fcc platinum
functional: GGA-PBEsol
DOS near E_F (about ±0.2 eV): 1.764 states/eV per atom
⟨v_F⟩: 4.378 10⁵ m/s
orientationally averaged unscreened plasma frequency: 8.881 eV
product of resistivity and electron mean free path, averaged over directions: 3.454 10⁻¹⁶ Ω m²
measured: plasma energy 5.15 eV (Drude fit by eye to infrared optical constants)

TiVB2 (P4/mmm), on the lattice of TiVC2
functional: r²SCAN
DOS near E_F (about ±0.2 eV): 0.318 states/eV per atom
⟨v_F⟩: 6.883 10⁵ m/s

LaRh2Ge2 (I4/mmm)
functional: r2SCAN+rVV10
DOS near E_F (about ±0.2 eV): 0.492 states/eV per atom

D022 VAl3 (I4/mmm), at 3 GPa
functional: GGA-PBEsol
remark: doubtful
DOS near E_F (about ±0.2 eV): 0.197 states/eV per atom

B1 zinc selenide
functional: GGA-PBE
DOS near E_F (about ±0.2 eV): 0.290 states/eV per atom
⟨v_F⟩: 4.743 10⁵ m/s
relative energy vs. the wurtzite polymorph: 303.3 meV/atom

fluorite-type Ga2Au
functional: r²SCAN
DOS near E_F (about ±0.2 eV): 0.288 states/eV per atom
⟨v_F⟩: 11.68 10⁵ m/s
orientationally averaged unscreened plasma frequency: 7.726 eV
product of resistivity and electron mean free path, averaged over directions: 10.48 10⁻¹⁶ Ω m²

rock salt tantalum carbide (Fm-3m), under uniaxial strain of +1.2% in the [001] direction
functional: GGA-PBE
DOS near E_F (about ±0.2 eV): 0.323 states/eV per atom
⟨v_F⟩: 9.393 10⁵ m/s
orientationally averaged unscreened plasma frequency: 8.116 eV
in-plane Drude plasma frequency: 8.143 eV
unscreened plasma frequency along c: 8.060 eV
product of resistivity and electron mean free path, averaged over directions: 7.109 10⁻¹⁶ Ω m²
measured: unstrained TaC (Fm-3m): plasma energy 7.9 eV (fit to optical phase data)

tetragonal lanthanum aluminum germanide (I41md), ε_biax = +3.6% in the (001) plane
functional: revPBE+D3(BJ)
DOS near E_F (about ±0.2 eV): 0.265 states/eV per atom
strain-induced change in total energy: 23.70 meV/atom
direction-averaged in-plane stress σ_ip (positive for tension): 4.189 GPa

cubic GaAgPtRu (F-43m), same cell size and shape as RuPtAgAl
functional: AM05
DOS near E_F (about ±0.2 eV): 0.922 states/eV per atom
⟨v_F⟩: 3.373 10⁵ m/s

L12 In3Y
functional: DFT-LDA
DOS near E_F (about ±0.2 eV): 0.471 states/eV per atom

tetragonal InAg2Ge (P4/mmm)
functional: GGA-PBEsol
DOS near E_F (about ±0.2 eV): 0.346 states/eV per atom
⟨v_F⟩: 10.23 10⁵ m/s
orientationally averaged unscreened plasma frequency: 7.904 eV
in-plane Drude plasma frequency: 8.164 eV
unscreened plasma frequency along c: 7.356 eV
product of resistivity and electron mean free path, averaged over directions: 9.315 10⁻¹⁶ Ω m²

RuO2 (P42/mnm)
functional: GGA-PBEsol
DOS near E_F (about ±0.2 eV): 0.573 states/eV per atom
G_Hill: 97.15 GPa
Hill Young's modulus E_H: 261.7 GPa
C11: 314.2 GPa
C12: 270.8 GPa
C13: 217.3 GPa